According to DFT-PBE, rhombohedral HgLaTe2 (space group R-3m) has a mass density of 6.904 g cm⁻³, an average nearest-neighbour interatomic distance of 3.264 Å, a unit cell dimension a of 4.628 Å, a length of lattice vector c of 23.14 Å and a mean Hg-site bond distance (CN = 6) of 3.361 Å. According to DFT-r2SCAN, tetragonal SnZnS2 (space group P4/mmm) has a mass density of 5.072 g cm⁻³, an average nearest-neighbour interatomic distance of 2.718 Å, a unit cell dimension a of 3.867 Å, a length of lattice vector c of 5.435 Å and a mean Zn-site bond distance (CN = 6) of 2.729 Å. According to DFT-PBEsol, Cr3Ge (space group Pm-3n) (-1% uniaxial strain along [110]) has a mass density of 8.214 g cm⁻³, an average nearest-neighbour interatomic distance of 2.323 Å, a shortest Ge nearest-neighbour distance of 2.513 Å, a distance from Ge to its farthest first-shell neighbor of 2.534 Å and a mean transverse strain ε_trans of 0.273 %. As measured, unstrained Cr3Ge (cubic, Pm-3n) has a density of 7.28 g/cm³. According to DFT-PBEsol, cubic Ca6TiO8 (space group Fm-3m) has a mass density of 3.351 g cm⁻³, an average nearest-neighbour interatomic distance of 2.186 Å, a unit cell dimension a of 9.380 Å and a mean Ti-site bond distance (CN = 6) of 2.004 Å. According to DFT-PBE, orthorhombic AgCu5Sb2 (space group Amm2) has a mass density of 8.540 g cm⁻³, an average nearest-neighbour interatomic distance of 2.615 Å, a unit cell dimension a of 4.207 Å, a unit-cell parameter b of 5.718 Å, a length of lattice vector c of 10.82 Å and a mean Sb-site bond distance (CN = 12) of 2.924 Å. According to DFT-r2SCAN, trigonal PbBeS2 (space group P3m1) has a mass density of 5.094 g cm⁻³, an average nearest-neighbour interatomic distance of 2.317 Å, a unit cell dimension a of 3.638 Å, a length of lattice vector c of 7.973 Å and a mean Be-site bond distance (CN = 4) of 2.192 Å. According to DFT-PBEsol, HfSiO4 (space group P2) has a mass density of 4.036 g cm⁻³, an average nearest-neighbour interatomic distance of 1.708 Å, a unit cell dimension a of 5.704 Å, a unit-cell parameter b of 6.165 Å, a length of lattice vector c of 9.503 Å and a β angle of the conventional unit cell of 91.93 deg. Experiment gives HfSiO4 (tetragonal, I41/amd) a density of 7 g/cm³ (298 K). According to DFT-PBE, tetragonal LiRuSn4 (space group I4/mcm) has a mass density of 7.605 g cm⁻³, an average nearest-neighbour interatomic distance of 2.824 Å, a unit cell dimension a of 6.714 Å, a length of lattice vector c of 11.29 Å and a mean Li-site bond distance (CN = 10) of 2.936 Å. Measurements on it find a = 6.626, c = 11.17 Å (diffraction).